First-principles data

Ag5Cl3Br2 (Immm), (100) surface, 3.9 Å film by DFT (LDA) => conduction band minimum below the vacuum level 4.36 eV
Hf<sub>2</sub>ZrS<sub>4</sub>Se<sub>2</sub> (C2/m, No. 12) by PET-OMAD-S+D3(BJ) (machine-learned potential) => ΔE<sub>f</sub> -1.57 eV atom⁻¹
CsBe<sub>2</sub>BO<sub>3</sub>F<sub>2</sub> (R32, No. 155), boron-site germanium, 1 in 4 by DFT-PBE => lattice constant a 4.565 Å, lattice parameter c 21.69 Å, average distance from the dopant site to its 3 nearest neighbors 1.782 Å, change in average atomic volume 2.818 %
HfSn<sub>3</sub>O<sub>8</sub> (C2/m, No. 12), neutral vacant tin site (site 1 of 2), 36-atom cell, from the pure elements by DFT-PBE (remark: doubtful: it includes the strain energy of another functional's geometry) => E<sub>form</sub> 11.34 eV
beta-Si<sub>3</sub>N<sub>4</sub>, (0001) face, 7.3 Å film by PBE+D3 => conduction band minimum below the vacuum level 3.90 eV; vs experiment: Si3N4 (amorphous): electron affinity 2.1 eV
RhAl<sub>3</sub> (P4/mmm, No. 123), (110) face, 10.1 Å film by DFT-PBEsol => workfunction 4.57 eV
6H-ZnS (P6<sub>3</sub>mc, No. 186), neutral vacant zinc site (site 3 of 3), 36-atom cell by WC (remark: doubtful) => total spin magnetic moment of the cell 0.157 μ_B, maximum local spin moment 0.041 μ_B
In<sub>2</sub>AlAs<sub>3</sub> (I-4m2, No. 119), neutral arsenic on the indium site, 30-atom cell, from the pure elements by DFT-PBE => E<sub>form</sub> 1.54 eV
NbS<sub>2</sub> (P-3m1, No. 164), atomically thin sheet, 1 layer by PBE+D2 (remark: doubtful: it includes the strain energy of another functional's geometry) => ΔE<sub>f</sub> -1.00 eV atom⁻¹
Ca2CuO2Br2, Te substituting for Br in a sheet, 1 in 8 by DFT-PBEsol (remark: doubtful) => workfunction 5.69 eV
Sr<sub>2</sub>ScVO<sub>6</sub> (I4/m, No. 87) by DFT-PBE => arithmetic mean of the Voigt and Reuss shear moduli 49.84 GPa, Hill-averaged Young's modulus 134.8 GPa, elastic tensor component C<sub>11</sub> 257.7 GPa, elastic tensor component C<sub>12</sub> 83.53 GPa, elastic tensor component C<sub>13</sub> 102.8 GPa, elastic tensor component C<sub>33</sub> 281.0 GPa
CdO (Fm-3m), (110) surface, 20.3 Å film by rSCAN => workfunction 5.12 eV
TaSi<sub>2</sub> (I4/mmm, No. 139), (001) face, 16.3 Å film by DFT-r2SCAN => workfunction 4.17 eV; vs experiment: TaSi2 (P6422): work function 4.75 eV
Lu2AgTl (Fm-3m), Au substituting for Ag, 25% Au by WC => electronic density of states near the Fermi level (within about 0.4 eV) 0.719 states/eV per atom
LiAgNb<sub>2</sub>N<sub>3</sub>F<sub>3</sub> (C2, No. 5) by SevenNet-0 (machine-learned potential) => V/N 13.8 Å3/atom
3C-SiC (F-43m, No. 216), carbon-site nitrogen, 1 in 16 by DFT-PBEsol => calculated largest energy gap near the Fermi level 1.017 eV, calculated E<sub>LUMO</sub> − E<sub>HOMO</sub> 0.000 eV; vs experiment: undoped SiC (β (cubic, 3C), F-43m): band gap 2.3 eV